TaP [P6̄m2] by PET-OMAD-S (machine-learned potential) → G_VRH 112.2 GPa, VRH Young's modulus 283.2 GPa, C11 268.0 GPa, C12 119.6 GPa, C13 167.1 GPa, C33 405.1 GPa
MnLa₃Br₃ [Pm3̄m] by GGA-PBE (remark: not the ground state) → cell volume per atom 32.3 A^3/atom
Al₂YLuO₆ [P4/mmm], at the lattice parameters of LaYAl₂O₆ by GGA-PBE → mean nearest-neighbor separation 2.036 Å, avg. NN distance at the Lu site (12 neighbors) 2.654 Å
PtAl2 [I4/mmm], -2% biaxial strain in the (001) plane by GGA-PBE → cell volume per atom 14.9 A^3/atom; vs lab value: unstrained PtAl2 (Fm-3m): volume 17.20 Å³/atom (diffraction)
strontianite (SrCO₃) [Pnma], at the lattice parameters of CaCO₃ by GGA-PBE → electron band mass 1.11 m0
Cu₁₉Pd₇Fe₂ [P4mm] by GGA-PBE → a-axis length 3.727 Å, cell parameter along the c axis 26.03 Å
WHfEuKO₆ [F4̄3m] by LAK → total magnetic moment per atom 0.69 μ_B/atom
BiMn₂CuSe₄ [Cm], under uniaxial strain of +2% in the [010] direction by LDA → total magnetic moment per atom 0.00 μ_B/atom